Simulation summary

- wurtzite CdS in P6<sub>3</sub>mc, no. 186, shear strain of +4.5% between the [0001] and [11-20] directions: Stillinger-Weber (force field) E<sub>strain</sub> 6.119 meV/atom, shear stress component 1.766 GPa
- cubic Ca<sub>6</sub>CrSO<sub>7</sub> in F-43m, no. 216: DFT (PBEsol) volume per atom 15 Å³/atom
- tetragonal TaTiCo<sub>4</sub>Al<sub>2</sub> in P4/mmm, no. 123: SevenNet-l3i5 (machine-learned potential) E<sub>form</sub> -0.6 eV atom⁻¹
- rhombohedral Ta<sub>2</sub>Co<sub>3</sub>Ir in R-3m, no. 166: DFT (PBEsol) magnetization M 0.2 μ_B/atom
- orthorhombic TaCo<sub>2</sub> in Cmmm, no. 65: r2SCAN meta-GGA volume per atom 12 Å³/atom [measured: TaCo2 (Fd-3m): volume = 12.59 Å³/atom (diffraction)]
- MgRh4Ga3 in Cmmm: r2SCAN meta-GGA density ρ 9.755 g/cc, ⟨d<sub>NN</sub>⟩ 2.595 Å, cell length a 6.040 Å, cell length b 12.06 Å, cell parameter along the c axis 3.014 Å, ⟨d<sub>NN</sub>⟩ (Ga site, 8-fold coordination) 2.594 Å
- VIrRhCo in Pmmm, at 2 GPa: r2SCAN+rVV10 volume per atom 12 Å³/atom
- monoclinic BiSe<sub>2</sub> in C2/m, no. 12, ε<sub>biax</sub> = +1.5% in the (001) plane: rev-vdW-DF2 volume per atom 28 Å³/atom
- cubic GaFe in Pm-3m, no. 221: DFT (PBEsol) E<sub>form</sub> -0.1 eV atom⁻¹
- tetragonal B<sub>2</sub>Al<sub>4</sub>P<sub>3</sub>Sb<sub>3</sub> in P-4m2, no. 115: mTASK computed lowest direct band-gap energy E<sub>dir</sub> 0.385 eV
- monoclinic Cs<sub>2</sub>UO<sub>2</sub>Cl<sub>4</sub> in C2/m, no. 12: DFT (PBEsol) (remark: doubtful) harmonic average of the effective mass of holes over crystal directions 9.017 m_0
- tetragonal YTaN<sub>2</sub>O in P4mm, no. 99: r2SCAN meta-GGA volume per atom 14 Å³/atom
- Mg3Y3RhCuZn in P-62c: r2SCAN meta-GGA cell length a 7.483 Å, cell parameter along the c axis 7.936 Å, density ρ 4.931 g/cc, ⟨d<sub>NN</sub>⟩ 2.837 Å, distance from yttrium to the closest atom in its first coordination shell 3.000 Å, longest Y–X distance (X = first-shell neighbor) 3.385 Å
- tetragonal WAl<sub>8</sub> in I4/mmm, no. 139: r2SCAN meta-GGA (remark: without LO-TO splitting) highest-frequency Γ mode without LO–TO splitting 341 1/cm
- Hg5 S1 Se4 Sn1 Te1 in Cm: EV93 density of states within about 0.4 eV of the Fermi energy 0.245 states/eV per atom
- tetragonal Sc<sub>5</sub>Cu<sub>4</sub>Al in P4/mmm, no. 123: HISS density of states within about 0.2 eV of the Fermi energy 0.488 states/eV per atom
- Mn2Co3Au3 in Pmmm, on the lattice of Mn2Pd3Au3: DFT (PBEsol) density of states within about 0.2 eV of the Fermi energy 1.071 states/eV per atom, spin polarization ratio near the Fermi energy -61.92 %, Hill shear modulus 41.14 GPa, Young's modulus (Voigt–Reuss–Hill average) 106.8 GPa, largest single-site spin moment (m<sub>max</sub>) 3.694 μB, Voigt-Reuss-Hill Poisson ratio ν<sub>VRH</sub> 0.298
- tetragonal SrCaB<sub>4</sub>C<sub>4</sub> in I422, no. 97: HSE06 hybrid DFT volume per atom 11 Å³/atom
- Cs2PuO2Cl4 in C2/m: PBEsol+SOC largest single-site spin moment (m<sub>max</sub>) 1.880 μB, maximum on-site orbital magnetic moment (absolute value) 1.839 μB
- Bi2O2Se in I4/mmm, -1.5% uniaxial strain along [100]: r2SCAN0 computed lowest direct band-gap energy E<sub>dir</sub> 3.105 eV, E<sub>strain</sub> 1.832 meV/atom, uniaxial stress (tension positive) -2.138 GPa
- cubic Sr<sub>2</sub>LuFeO<sub>6</sub> in Fm-3m, no. 225: r2SCAN+SOC largest single-site spin moment (m<sub>max</sub>) 2.567 μB, maximum on-site orbital magnetic moment (absolute value) 0.009 μB
- YVO3 in Pm-3m: PBEsol+U+SOC (remark: doubtful) largest single-site spin moment (m<sub>max</sub>) 0.371 μB [measured: YVO3 (Pnma): ordered moment = 1.72 μB (for V, at 10 K, by neutron diffraction, on a single crystal)]
- orthorhombic Ni<sub>2</sub>Ag<sub>3</sub> in Immm, no. 71, using the Ni<sub>2</sub>Cu<sub>3</sub> cell parameters: DFT (PBEsol) density of states within about 0.2 eV of the Fermi energy 0.756 states/eV per atom, Hill shear modulus 106.3 GPa, Young's modulus (Voigt–Reuss–Hill average) 298.4 GPa, Voigt-Reuss-Hill Poisson ratio ν<sub>VRH</sub> 0.403, longitudinal acoustic velocity (polycrystalline average) 6.964 km/s, isotropic aggregate V<sub>S</sub> 2.809 km/s
- triclinic Zr<sub>4</sub>ZnCdN in P-1, no. 2, using the Zr<sub>4</sub>ZnCdO cell parameters: SOGGA computed electronic band gap 0.0 eV